VWCu2 (Cmmm) by DFT (PBEsol) => Poisson's ratio (Hill average) 0.377, longitudinal speed of sound in a polycrystal 5.009 km/s, transverse speed of sound in a polycrystal 2.224 km/s, elastic Debye temperature 318.8 K
magnesium mercury sulfide MgHgS2 (R3m) by DFT (PBEsol) (remark: doubtful: two programs disagree under PBEsol) => Poisson's ratio (Hill average) 0.371, transverse speed of sound in a polycrystal 1.816 km/s, elastic Debye temperature 211.5 K
Nb-Ga compound NbGa (Cmmm) by DFT (PBEsol) => Poisson's ratio (Hill average) 0.335, longitudinal speed of sound in a polycrystal 5.311 km/s, transverse speed of sound in a polycrystal 2.645 km/s, elastic Debye temperature 349.5 K
Ti-Ta-Ir compound TiTaIr2 (Pm) by DFT (PBEsol) => Poisson's ratio (Hill average) 0.370, longitudinal speed of sound in a polycrystal 4.538 km/s, transverse speed of sound in a polycrystal 2.063 km/s, elastic Debye temperature 278.3 K
Ru-Ni-Al compound RuNi3Al4 (Im-3m) by DFT (PBEsol) => Poisson's ratio (Hill average) 0.318, longitudinal speed of sound in a polycrystal 6.607 km/s, transverse speed of sound in a polycrystal 3.412 km/s, elastic Debye temperature 495.0 K
thallium zinc fluoride TlZnF3 (Pm-3m) by DFT (PBEsol) => Poisson's ratio (Hill average) 0.333, longitudinal speed of sound in a polycrystal 4.029 km/s, transverse speed of sound in a polycrystal 2.018 km/s, elastic Debye temperature 280.0 K
rocksalt hafnium monocarbide (Fm-3m) by DFT (PBEsol) => Poisson's ratio (Hill average) 0.199, longitudinal speed of sound in a polycrystal 6.290 km/s, transverse speed of sound in a polycrystal 3.857 km/s, elastic Debye temperature 550.5 K; vs experiment: Poisson's ratio = 0.166 (polycrystal, 95% dense, 298 K), Debye temperature = 553 K (from elastic constants, per gram-atom of alloy)
Ti-Nb-Mo compound TiNbMo2 (Pm) by DFT (PBEsol) => Poisson's ratio (Hill average) 0.360, longitudinal speed of sound in a polycrystal 5.791 km/s, transverse speed of sound in a polycrystal 2.708 km/s, elastic Debye temperature 361.1 K
Fe-Cu-Pt compound FeCu5Pt2 (I4/mmm) by DFT (PBEsol) (remark: not the ground state) => Poisson's ratio (Hill average) 0.331, longitudinal speed of sound in a polycrystal 4.855 km/s, transverse speed of sound in a polycrystal 2.442 km/s, elastic Debye temperature 352.2 K
rubidium sodium mercury arsenide Rb2Na2HgAs2 (R-3m) by DFT (PBEsol) (remark: doubtful: two programs disagree under PBEsol) => Poisson's ratio (Hill average) 0.364, transverse speed of sound in a polycrystal 1.135 km/s, elastic Debye temperature 116.3 K
strontium magnesium oxide Sr3MgO (Pm-3m) by SevenNet-0 (machine-learned potential) => Poisson's ratio (Hill average) 0.315, longitudinal speed of sound in a polycrystal 4.032 km/s, transverse speed of sound in a polycrystal 2.097 km/s, elastic Debye temperature 226.2 K
Pd-Zn compound Pd7Zn (Fm-3m) by DFT (PBEsol) => Poisson's ratio (Hill average) 0.361, longitudinal speed of sound in a polycrystal 4.847 km/s, transverse speed of sound in a polycrystal 2.262 km/s, elastic Debye temperature 311.9 K